HSE06 hybrid DFT run on Sn3Ge12Si (R3m), -1.6% biaxial strain in the (0001) plane (remark: doubtful) finished: ΔE vs. the undeformed cell = 6.606 meV atom⁻¹
HSE06 hybrid DFT run on Ta4Pt5Pd (P4/mmm), uniaxial [100] strain of +3% finished: calculated bandgap energy = 0.0 eV
r2SCAN meta-GGA run on Ga4AlAs3Sb2 (Imm2) finished: orientationally averaged effective hole mass (harmonic average) = 0.111 m_e
HSE06 hybrid DFT run on InAl4PSb4 (I-4) finished: calculated bandgap energy = 1.8 eV
DFT-LDA run on Mo5Ge3 (I4/mcm), uniaxial [001] strain of +1.5% finished: density of electronic states g(E) within roughly 0.4 eV on either side of the Fermi level = 0.713 states/eV per atom
HSE06 hybrid DFT run on Li2GeCl4 (I4/mmm) finished: CBM effective mass = 0.23 m_e
r2SCAN meta-GGA run on LaY2RhPd2Sn3 (Amm2) finished: atomic volume = 22 Å³/atom
DFT-LDA run on Ag4Cl2IBr (I-4) finished: formation energy per atom = -0.4 eV per atom
PET-OMat-S (machine-learned potential) run on Ti15Ru (Pm-3m) (remark: without LO-TO splitting) finished: highest Γ-point phonon frequency = 241 cm^-1
DFT (PBEsol) run on CaCu2Al (R-3m) finished: atomic volume = 19 Å³/atom
TM run on Cr2GaC MAX phase (P63/mmc), +3% uniaxial strain along [0001], other dimensions held finished: density of electronic states g(E) within roughly 0.2 eV on either side of the Fermi level = 0.811 states/eV per atom, ΔE vs. the undeformed cell = 10.76 meV atom⁻¹, stress along the uniaxial loading direction (positive for tension) = 9.851 GPa
HSE06 hybrid DFT run on Tl4SiGeS10 (P1), lattice fixed to that of In4SiGeS10 finished: calculated bandgap energy = 1.9 eV
r2SCAN meta-GGA run on TiRuSi (Pnma) finished: density of electronic states g(E) within roughly 0.4 eV on either side of the Fermi level = 0.438 states/eV per atom
LDA (VWN) run on TiAu2Zn (P4/mmm) finished: net magnetization = 0.0 μB/atom
r2SCAN meta-GGA run on ScTiNi (Pnma) finished: atomic volume = 17 Å³/atom
MACE-MPA-0 (machine-learned potential) run on PdS (P63/mmc), -2% biaxial strain in the (0001) plane (remark: without LO-TO splitting) finished: highest Γ-point phonon frequency = 200 cm^-1; vs experiment: unstrained PdS (tetragonal PdS, P42/m): highest zone-centre phonon = 400.1 cm⁻¹ (ceramic, 10 K, Raman scattering)